NbIrSi (Pnma) by r²SCAN → computed band gap 0.00 eV
rock-salt zirconium nitride by vdW-DF3-opt2 → computed band gap 0.00 eV; vs experiment: band gap 0 eV (a metal, no gap)